Simulation summary

PET-OMAD-S (machine-learned potential) run on Al3 As2 P1 in P3m1 finished: formation energy = -0.5 eV per atom
DFT-PBE run on face-centered cubic elemental sodium finished: volume = 36 Å³ per atom [measured: Na (Im-3m): volume 39.49 Å³/atom (293 K, diffraction)]
PET-OMat-S (machine-learned potential) run on niobium molybdenum nitride NbMoN₂ in P6₃/mmc finished: lowest optical phonon at the zone centre (negative if imaginary) = 126.3 cm⁻¹
DFT-PBEsol run on half-Heusler TiNiSi finished: formation energy = -0.8 eV per atom